First-principles data

ordered Sn0.2Ge0.8Se0.2Te0.8 (R3m) by PBEsol -> volume per atom 26 Å³/atom
Al1 Ga5 P6 (Cm) by PBEsol -> calculated lowest direct bandgap 1.700 eV
indium monosulfide (C2/m), 2D slab, layer count 3 by PBE+D3(BJ) -> cleavage energy 0.6 J/m^2
LaIn3 (Pm-3m) by revPBE -> electronic density of states near the Fermi level (within about 0.2 eV) 0.512 states/eV per atom
Au4 Mn1(110) surface (I4/m), 9.1 Å thick layer by PBEsol -> mean nearest-neighbour distance 2.742 Å, film thickness measured between the outermost atomic centers 7.888 Å, closest atom–atom distance 2.692 Å
ordered W0.25Mo0.75Te2 (P-6m2), Se_Te (site 2 of 4), 1 out of 24 by rVV10 -> a-axis length 3.588 Å, lattice constant c 28.41 Å, mean dopant-site bond length (CN = 3) 2.585 Å, change in average atomic volume -0.778 %
Pd1 Pt1 Si2 Ti2 (Pmn2_1), Al_Si (next to 1 Pd, 3 Pt and 5 Ti), 1 out of 8 by PBE -> ΔE_sub 0.7 eV
C3 Si5 (P-43m) by PBEsol -> volume per atom 12 Å³/atom
orthorhombic lithium magnesium nitride by PBE -> calculated lowest direct bandgap 2.387 eV [measured: LiMgN (alloy, Fm-3m): band gap = 3.3 eV]
Ge2 Mo1 Si4 W2 (Imm2), v_W^0, supercell size: 27 atoms by PBE -> avg. 1NN radial relaxation around the defect (+ outward, − inward) -0.024 Å, maximum host-atom displacement Δr_max 0.122 Å
SrCu2Sb2 (Cmme), Ag substituting for Cu (5-fold site), 1 in 12 by PET-OMat-S (machine-learned potential) -> ΔE_sub 0.1 eV
Ge1 Hf1 N2 O1(010) surface (Cc), 9.3 Å thick layer by SevenNet-l3i5 (machine-learned potential) -> surface formation energy 1.2 J/m^2
ordered Hf0.5Ti0.5SeTe (P3m1) by PBE (remark: doubtful) -> electronic density of states near the Fermi level (within about 0.4 eV) 0.301 states/eV per atom
Fe2CoNi (Imm2), (100) surface, 4.9 Å film by LDA -> vacuum work function 4.2 eV
Sb4Se3Te3 (C2/m) by PBEsol -> calculated energy band gap 0.0 eV [measured: Sb2Se1.5Te1.5 (alloy): optical gap = 0.09 eV (optical properties)]
Ba3 Li1 O9 Ru2 (P6_3/mmc), Pt_Ru, 1 out of 4 by PBE (remark: not the ground state; doubtful) -> electronic density of states near the Fermi level (within about 0.4 eV) 0.422 states/eV per atom, spin polarization near the Fermi level 49.60 %, net spin magnetisation per cell 6 μB, max. atomic spin moment ms 1.042 μB